DFT results

Task: estimate the HSE result for CuAgMnSiTe4 (space group No. 82) (on the lattice of CuAgHgSiTe4).
Answer: calculated band gap 1.29 eV

Task: estimate the HSE result for Sc4PAsBi2 (space group P2/m) (at 0.5 GPa).
Answer: calculated band gap 0.00 eV

Q: What does HSE give for WOCl4 (space group I4)?
A: The calculated band gap is 2.90 eV.

Q: What does DD-r²SCANH give for tetradymite (Bi2Te2S) (space group No. 166)?
A: The calculated band gap is 0.76 eV.
Measurements on Bi2Te2S (R-3m) find a band gap of 0.22 eV (polycrystal, from the Seebeck coefficient against temperature).